Computed values

We ran HSE06 hybrid DFT on Lu2Mo3O12 (space group Pbcn) and found that its average volume per atom is 20 Å3/atom. When Y4BeBr5 (space group C2/m, No. 12) is calculated with r2SCAN meta-GGA, the average volume per atom is 29 Å3/atom. We ran HSE06 hybrid DFT on SrCaSi (space group Pnma, No. 62) and found that its average volume per atom is 30 Å3/atom. As measured, it has a volume of 30.63 Å³/atom (diffraction). We ran r2SCAN+rVV10 on RbInTe (space group Cmcm, No. 63) and found that its average volume per atom is 39 Å3/atom. We ran r2SCAN+rVV10 on Cd4Al6O12Te (space group I-43m, No. 217) and found that its average volume per atom is 16 Å3/atom. When O'3-NaNiO2 (space group C2/m) is calculated with r2SCAN+U+rVV10, the average volume per atom is 10 Å3/atom. Experimentally, it has a volume of 9.98 Å³/atom (diffraction). We ran r2SCANh on Ag3BiSe4 (space group C2/m, No. 12) and found that its average volume per atom is 23 Å3/atom. We ran r2SCAN meta-GGA on YFeSi3 (space group I4mm, No. 107) and found that its average volume per atom is 16 Å3/atom. When Sr3SnV12O32 (space group Cm, No. 8) is calculated with r2SCAN+U, the average volume per atom is 14 Å3/atom. When Dy2AlS (space group Cmcm, No. 63) is calculated with r2SCANh, the average volume per atom is 23 Å3/atom. When LiSn2As3 (space group Cc) is calculated with r2SCAN meta-GGA, the average volume per atom is 27 Å3/atom. We ran optB86b-vdW on SnGe2As3 (space group P-3m1) and found that its average volume per atom is 21 Å3/atom. We ran r2SCAN+U on Al2TiO5 (aluminium titanate) (space group Cmc2_1, No. 36) and found that its average volume per atom is 10 Å3/atom. We ran r2SCAN meta-GGA on MgFeGaO4 (space group Imma, No. 74) and found that its average volume per atom is 11 Å3/atom. When Ti2TaC2 (space group C2/c, No. 15) is calculated with DFT-LDA, the average volume per atom is 12 Å3/atom. When Pd8Si (space group I4/mmm, No. 139) is calculated with r2SCAN+rVV10, the average volume per atom is 14 Å3/atom.